DFT results

- InP$_4$N$_6$ [C2/m, monoclinic]: r2SCAN meta-GGA volume 15.8 Å3/atom
- rock salt tin(II) selenide: HSEsol volume 26.2 Å3/atom; vs expt.: volume 27.27 Å³/atom (diffraction)
- Lu$_2$PSe [P4/mmm, tetragonal]: r2SCAN+rVV10 volume 21.2 Å3/atom
- LaBiTe$_3$ [R3m, rhombohedral]: optB86b-vdW volume 36.5 Å3/atom
- HfRhBi [P6$_3$mc, hexagonal]: r2SCAN+rVV10 volume 21.2 Å3/atom
- LiTi6N8 [Fm-3m]: r2SCAN meta-GGA volume 9.6 Å3/atom
- La$_6$CuSb$_2$ [Imm2, orthorhombic], no spin: r2SCAN meta-GGA volume 31.2 Å3/atom
- Y$_2$ScIrS$_6$ [P2$_1$/c, monoclinic]: r2SCAN meta-GGA volume 19.9 Å3/atom
- barium tungsten oxide-II: r2SCAN meta-GGA volume 14.8 Å3/atom
- Zr$_3$WC$_4$ [R$\bar{3}$m, rhombohedral]: r2SCAN meta-GGA volume 12.3 Å3/atom
- Cs$_6$ZnTl$_6$Sn$_6$ [R$\bar{3}$, rhombohedral]: GGA-PBEsol volume 39.6 Å3/atom
- NiCo$_2$(AsO$_4$)$_2$ [Cmce, orthorhombic]: r2SCAN+U volume 10.8 Å3/atom
- Sc$_2$FeCu [Fm$\bar{3}$m, cubic]: r2SCAN meta-GGA volume 16.4 Å3/atom
- NiCu$_3$Ga$_4$Al$_4$ [R3m, rhombohedral]: r2SCAN meta-GGA volume 15.2 Å3/atom
- CuAl$_4$ [I4/m, tetragonal]: r2SCAN meta-GGA volume 14.9 Å3/atom
- LaCuO$_3$ [P2$_1$/c, monoclinic]: r2SCAN+U volume 13.9 Å3/atom; vs expt.: LaCuO3 (P4/mmm): volume 11.59 Å³/atom (diffraction)
- TiGeO$_4$ [Cmmm, orthorhombic]: r2SCAN+U volume 9.9 Å3/atom
- Ca2InGa [Fm-3m]: GGA-PBEsol volume 25.5 Å3/atom
- Zr$_8$Al$_4$C$_{11}$ [R$\bar{3}$m, rhombohedral]: r2SCAN meta-GGA volume 12.6 Å3/atom
- Ac$_2$Cd$_3$Al$_5$ [P$\bar{4}$m2, tetragonal]: r2SCAN meta-GGA volume 23.8 Å3/atom
- BiVO4 [Cm]: r2SCAN meta-GGA volume 14.8 Å3/atom; vs expt.: BiVO4 (Pbcn): volume 13.51 Å³/atom (diffraction)
- Cu$_2$In$_3$Sn [Fmm2, orthorhombic]: r2SCAN meta-GGA volume 19.7 Å3/atom
- caesium perrhenate (CsReO$_4$) [Pnma, orthorhombic]: r2SCAN+rVV10 volume 19.4 Å3/atom
- Hf2Ti2N3Cl2 [P-3m1]: DFT-LDA volume 13.0 Å3/atom